Calculations on InGaZnO4 (R3m) (-0.8% biaxial strain in the (0001) plane) with DFT-PBE yield a strain normal to the (0001) plane of 0.748 %. Calculations on LiPd2FeO4 (C2/m) (+3% biaxial strain in the (010) plane) with PET-OMat-S (machine-learned potential) yield an energy relative to the unstrained cell of 17.09 meV/atom and a mean in-plane stress, positive in tension of 7.713 GPa. With DFT-PBE, we obtain for monoclinic HfO2 (P21/c) (at 9 GPa) a calculated band gap of 4.44 eV. In experiments on HfO2 (P21/c) at ambient pressure, the band gap is 5.9 eV. Calculations on cubic barium titanate (Pm-3m) (+1.5% biaxial strain parallel to (110), zero out-of-plane strain) with PET-OMat-S (machine-learned potential) yield an energy relative to the unstrained cell of 6.971 meV/atom and a mean in-plane stress, positive in tension of 5.461 GPa.